{"formula": "SmTiGe(001) surface", "sg": "P4/nmm", "xc": "r2SCAN meta-GGA", "surface energy per unit area [J m-2]": 0.66}
{"formula": "SrC2", "sg": "P3121", "case": "start: r²SCAN, carriers: electrons", "xc": "G0W0 from r2SCAN", "minimum eigenvalue of the G0W0 electron effective mass tensor [m₀]": 0.51, "G0W0 electron effective mass along the heaviest direction [m₀]": 0.70, "assured conduction-band density of states effective mass in the G0W0 approximation [m₀]": 1.33, "G0W0 Fermi surface complexity factor for electrons": 3.7, "assured G₀W₀ conduction-band complexity factor": 3.7}
{"formula": "BaC2O2N2", "sg": "R-3c", "xc": "r2SCAN meta-GGA", "bulk modulus B [GPa]": 50}
{"formula": "Zn5In2Sn5N12(010) surface", "sg": "Cm", "xc": "r2SCAN+rVV10", "E_vac − E_F [eV]": 4.90}
{"formula": "SnTe2(01-13) surface", "sg": "P-3m1", "xc": "r2SCAN meta-GGA", "E_vac − E_F [eV]": 5.32}
{"formula": "Zn3MoN4", "sg": "Pbca", "xc": "r2SCAN meta-GGA", "V/N [Å3/atom]": 12.3, "experimental value": "Zn3MoN4 (Pmn21): volume 12.33 Å³/atom (295 K, diffraction)"}
{"formula": "Ca3B2N4", "sg": "Cmce", "xc": "r2SCAN meta-GGA", "magnetic moment per atom [μB per atom]": 0.00}
{"formula": "PbSiC2", "sg": "P3m1", "xc": "r2SCAN0", "r2SCAN0 band gap [eV]": 2.27}
{"formula": "SmTe2I", "sg": "Cmcm", "xc": "r2SCAN+rVV10", "remark": "4f levels left out", "calculated E_gap [eV]": 0.52}
{"formula": "YNi3Ga9", "sg": "R32", "xc": "r2SCAN+U", "shear modulus G [GPa]": 68, "elastic modulus (E) [GPa]": 170}
{"formula": "KSrCa3Co8GaGe7(001) surface", "sg": "P4/nmm", "xc": "r2SCAN+rVV10", "surface energy per unit area [J m-2]": 0.16}
{"formula": "GeSi11C12", "sg": "Pm", "case": "(100) surface, against: water", "xc": "r2SCAN+rVV10", "ionisation energy I at the semilocal level [eV]": 5.66, "EA (semi-local DFT) [eV]": 3.12}
{"formula": "Be3GePN5", "sg": "C2", "xc": "r2SCAN meta-GGA", "formation enthalpy [eV per atom]": -0.99}
{"formula": "Cu3WAsSe3", "sg": "Pma2", "xc": "r2SCAN meta-GGA", "ρ [g/cm3]": 6.50, "energy relative to competing phases [meV/atom]": 2, "cohesion energy [eV per atom]": 4.05}
{"formula": "Nb2Fe9Ni3P7", "sg": "P-6", "xc": "r2SCAN meta-GGA", "V/N [Å3/atom]": 11.5}
{"formula": "half-Heusler HfIrSb", "xc": "r2SCAN+rVV10", "V/N [Å3/atom]": 20.6}
{"formula": "CsCuTiSeS2", "sg": "C2221", "xc": "Slack's formula on r2SCAN+rVV10's elastic constants", "lattice thermal conductivity estimated with the Slack equation at 300 K [W m⁻¹ K⁻¹]": 1.2}
{"formula": "Hf6Zr2Si7S3", "sg": "Cmcm", "xc": "r2SCAN meta-GGA", "ρ [g/cm3]": 8.33, "energy relative to competing phases [meV/atom]": 24, "cohesion energy [eV per atom]": 6.16, "density of states at the Fermi level [per eV per atom]": 0.25}
{"formula": "InGa5(OH)6F12", "sg": "P-3", "xc": "r2SCAN meta-GGA", "magnetic moment per atom [μB per atom]": 0.00}
{"formula": "RhTc2O6", "sg": "P-31m", "xc": "r2SCAN meta-GGA", "V/N [Å3/atom]": 10.3}
{"formula": "PbSnP4N8", "sg": "Pc", "case": "(110) surface", "xc": "r2SCAN+rVV10", "surface energy per unit area [J m-2]": 1.43}
{"formula": "monoclinic double perovskite Sr2CoWO6", "xc": "r2SCAN+U", "ρ [g/cm3]": 6.83, "energy relative to competing phases [meV/atom]": -39}
{"formula": "LaY2Ag3F12", "sg": "P-6", "xc": "HSE06 hybrid DFT", "calculated E_gap [eV]": 4.73}
{"formula": "AgCuZnSiTe4", "sg": "I-4", "case": "H(i)", "xc": "the study of a defect in DD-RSH-CAM (with r2SCAN's lattice and size correction)", "donor level below the CBM (DD-RSH-CAM) [eV]": 1.28, "E_A − E_VBM of the defect (DD-RSH-CAM) [eV]": 0.71, "distance of the deepest charge transition level from the closer band edge, calculated with DD-RSH-CAM [eV]": 0.71, "DD-RSH-CAM defect formation energy of the +1 hydrogen interstitial at the valence band edge (relative to gaseous H2) [eV]": 1.17}
{"formula": "V2O5", "sg": "Pnma", "xc": "r2SCAN+D4", "calculated E_gap [eV]": 2.36, "experimental value": "V2O5 (Pmmn): optical gap 2.31 eV (powder, diffuse reflectance)"}
{"formula": "PrEr3S6", "sg": "P21/m", "xc": "r2SCAN meta-GGA", "V/N [Å3/atom]": 23.3}
{"formula": "Pb19SnO20", "sg": "P4", "xc": "r2SCAN meta-GGA", "magnetic moment per atom [μB per atom]": 0.00}
{"formula": "WFeSi", "sg": "F-43m", "xc": "HSE06 hybrid DFT", "calculated E_gap [eV]": 0.59}
{"formula": "Nb2OsB2(101) surface", "sg": "P4/mnc", "xc": "r2SCAN meta-GGA", "E_vac − E_F [eV]": 4.46}
{"formula": "ThHf2O6", "sg": "C2/c", "xc": "HSE06 hybrid DFT", "calculated E_gap [eV]": 6.21}
{"formula": "NaHoGe2Te4", "sg": "Pbam", "xc": "r2SCAN+rVV10", "shear modulus G [GPa]": 19, "elastic modulus (E) [GPa]": 48}
{"formula": "LiNd3CuSn(SO4)4(TeO3)4", "sg": "P1", "xc": "r2SCAN+U", "ρ [g/cm3]": 4.91}